First-principles data

formula, space group, case, method, remark, result, experiment
zinc-blende CdS, F-43m, "Br substituting for S, 1 in 16", PBEsol, -, calculated maximum gap around the Fermi energy 1.112 eV; calculated energy of the lowest unoccupied state relative to the highest occupied state 0.000 eV, "undoped CdS (zincblende, F-43m): band gap = 2.4 eV (300 K, direct)"
beta-AlGaO₃(100) surface, -, 11.8 Å thick layer, HSE06@PBE, -, calculated bandgap 4.7 eV, "AlGaO3 (alloy, R-3c): band gap = 6.45 eV (film, XPS energy-loss onset)"
CdMg₃O₆Zn₂, "P3m1, trigonal", "neutral vacancy on the oxygen sublattice (site 6 of 6), calculated in a cell of 36 atoms", HSE06, -, calculated maximum gap around the Fermi energy 1.038 eV; calculated energy of the lowest unoccupied state relative to the highest occupied state 1.038 eV, -
zirconium silicon telluride (ZrSiTe), "P4/nmm, tetragonal", -, PET-OMAD-S (machine-learned potential), -, V/N 21 Å³ per atom, volume = 21.58 Å³/atom (diffraction)
AlBN₂, "R3m, rhombohedral", "carbon atom occupying a nitrogen lattice site (site 4 of 4), sublattice concentration 1/16", MACE-MPA-0 (machine-learned potential), -, energy of substitution 2.3 eV, -
GeSiW(100) surface, "I4mm, tetragonal", 8.1 Å thick layer, PBEsol, -, E_surf 2.6 J/m², -
MgZn5O6, P2, "S substituting for O (next to 4 Zn), 1 in 12", r2SCAN, -, calculated maximum gap around the Fermi energy 1.374 eV; calculated energy of the lowest unoccupied state relative to the highest occupied state 1.374 eV, -
Cu2NiSnSe4, I-4, "Ga substituting for Sn, 1 in 4", r2SCAN, -, electronic DOS in a window of about ±0.4 eV centered on the Fermi energy 0.641 states/eV per atom, -
P2-NaCoO2, P63/mmc, -, PBE, -, V/N 10 Å³ per atom, -
AlAs₆Ga₄Sc, "Cm, monoclinic", -, PW91, doubtful: it includes the strain energy of another functional's geometry, mixing enthalpy with respect to Cm Ga₂AlAs₃ and Cm Ga₂ScAs₃ 4.604 meV per atom, -
Co₂GeNi, "Fm-3m, cubic", -, PBEsol, -, formation energy from the elements -0.1 eV/atom, -
AsIRh, "P3m1, trigonal", "atomically thin sheet, layer number N = 1", PBE, doubtful, electron work function 4.5 eV, -
MoRh(11-20) surface, "P-6m2, hexagonal", 4.1 Å thick layer, PBE, -, electronic DOS in a window of about ±0.2 eV centered on the Fermi energy 1.515 states/eV per atom, -
ordered Sn₁.₅Si₃.₅C, "Cm, monoclinic", -, LAK, doubtful: it includes the strain energy of another functional's geometry, formation energy from the elements 0.5 eV/atom, -
LiGeTaO5, Pnma, -, PBE, -, directionally averaged hole effective mass (harmonic mean) 2.696 m_e, -
β-gallium monosulfide, "P6₃/mmc, hexagonal", "atomically thin sheet, layer number N = 1", LDA, -, electron band mass 0.21 m_e, -
manganese diselenide (MnSe₂), -, "slab model of the (001) surface, approximately 9 Å thick, with Te on the outermost Se sites", PBE, -, magnetization M 1.0 μ_B/atom, -
N₂NbV, "P-6, hexagonal", "neutral vacancy on the niobium sublattice (site 1 of 3), 36-site supercell, all Δμ = 0 relative to the elemental phases", SevenNet-0 (machine-learned potential), -, formation enthalpy 1.0 eV, -
ordered Cs₀.₂K₀.₈, "C2/m, monoclinic", -, WC, -, total DOS at the Fermi energy 0.766 states/eV per atom, -
BaBiNa(10-10) surface, "P-62m, hexagonal", 7.4 Å thick layer, HSE06@PBE, -, ionization potential (IP) 3.1 eV, -
GeN₂OSi, "Cm, monoclinic", -, HSE06+D3(BJ), -, calculated bandgap 5.0 eV, -
Mg₃Sn(0001) surface, "P6₃/mmc, hexagonal", 7.7 Å thick layer, PBEsol, doubtful, electronic DOS in a window of about ±0.2 eV centered on the Fermi energy 0.601 states/eV per atom, -
Ti2NO, R-3m, "(11-20) surface, 4.5 Å film", PBEsol, -, electron work function 3.4 eV, -
ordered AlP₀.₄As₀.₆(11-20) surface, "R3m, rhombohedral", 8.0 Å thick layer, r2SCAN, -, calculated minimum vertical band gap 1.814 eV, -